First-principles data

We ran EAM (force field) on tungsten (W) and found that its bulk modulus is 308 GPa. Experimentally, W (Im-3m) has a bulk modulus of 300 GPa (bcc, single crystal, 298 K, derived from measured single-crystal elastic constants).
We ran MACE-MPA-0+D3(BJ) (machine-learned potential) on HfPtSSe3 [Pm] and found that its bulk modulus is 46 GPa.
When tetragonal Lu2Si4TaNbO16 [P-4m2] is calculated with DFT-PBEsol, the bulk modulus is 223 GPa.
When orthorhombic WMoSi4 [Cmme] is calculated with PET-MAD-S 1.6 (machine-learned potential), the bulk modulus is 196 GPa.
When orthorhombic MgZn2HgSe4 [Pmm2] is calculated with DFT-PBE, the bulk modulus is 50 GPa.
When orthorhombic Mg6SiSnGe [Imm2] is calculated with DFT-PBEsol, the bulk modulus is 51 GPa.
When trigonal CaZn2AsSb [P3m1] is calculated with DFT-PBEsol, the bulk modulus is 58 GPa.
When normal spinel zinc orthostannate [Fd-3m] is calculated with MACE-MPA-0 (machine-learned potential), the bulk modulus is 153 GPa. As measured, it has a bulk modulus of 150 GPa (inverse cubic spinel, 300 K, high-pressure synchrotron powder XRD).
When monoclinic BiSc3Se2Te4 [Pm] is calculated with SevenNet-0 (machine-learned potential), the bulk modulus is 9 GPa.
We ran PET-OMat-S (machine-learned potential) on tetragonal PtNiGeSi [P4mm] and found that its bulk modulus is 149 GPa.
We ran SevenNet-l3i5 (machine-learned potential) on trigonal GeSi2C2Sn [P3m1] and found that its bulk modulus is 123 GPa.
When Na6AgAuO2 [Fm-3m] is calculated with BLYP+D3(BJ), the bulk modulus is 40 GPa.
We ran PET-MAD-S 1.6 (machine-learned potential) on SnSi3SSe7 [P1] and found that its bulk modulus is 23 GPa.
We ran MACE-MPA-0 (machine-learned potential) on PtIr2PdGe2Si2 [Pm] and found that its bulk modulus is 174 GPa.
When cubic Sn5Si3 [P-43m] is calculated with DFT-PBEsol, the bulk modulus is 55 GPa.
When CoNiAl2 [P4/mmm] is calculated with DFT-r2SCAN (remark: doubtful), the bulk modulus is 174 GPa.
We ran PET-OMat-S (machine-learned potential) on rhombohedral Ta5Al2C3 [R-3m] and found that its bulk modulus is 205 GPa.
When GaAlAsP [I212121] is calculated with r2SCAN+D3(BJ)-ATM, the bulk modulus is 84 GPa.
We ran SevenNet-0 (machine-learned potential) on Y2GeSiO7 [Cm] and found that its bulk modulus is 129 GPa.
When trigonal GeSi3 [P3m1] is calculated with MACE-MPA-0 (machine-learned potential), the bulk modulus is 81 GPa.
When orthorhombic BaSrZrTiO6 [Pmmm] is calculated with DFT-PBEsol, the bulk modulus is 172 GPa.
We ran PET-MAD-S 1.6 (machine-learned potential) on zinc-blende AlP [F-43m] and found that its bulk modulus is 80 GPa. When AlP (F-43m) is measured, the bulk modulus is 95 GPa.
We ran PET-OMAD-S (machine-learned potential) on Ba4I7Cl [Pm] and found that its bulk modulus is 21 GPa.
When monoclinic Sn3GeSi2N8 [Pm] is calculated with PET-OMat-S (machine-learned potential), the bulk modulus is 134 GPa.
When rhombohedral Mg6P3BrCl2 [R32] is calculated with PET-OMAD-S+D3(BJ) (machine-learned potential), the bulk modulus is 55 GPa.
We ran PET-OMat-S (machine-learned potential) on Fe2GaN3 [Imm2] and found that its bulk modulus is 180 GPa.
We ran PET-OMat-S+D3(BJ) (machine-learned potential) on InGaSe3 [R3m] and found that its bulk modulus is 38 GPa.
We ran DFT (LDA) on tetragonal silver gallium telluride (AgGaTe2) [I-42d] and found that its bulk modulus is 58 GPa. As measured, AgGaTe2 (I-42d) has a bulk modulus of 35.7 GPa (chalcopyrite).
We ran DFT-PBE on orthorhombic Sc3AlN4 [Pmmm] and found that its bulk modulus is 206 GPa.
When tetragonal SiGeC2 [P-4m2] is calculated with DFT-PBE, the bulk modulus is 192 GPa.
We ran MACE-MPA-0 (machine-learned potential) on monoclinic Pt2GeSi [P21/m] and found that its bulk modulus is 171 GPa.
When cubic LaAc3 [Pm-3m] is calculated with DFT-PBEsol, the bulk modulus is 27 GPa.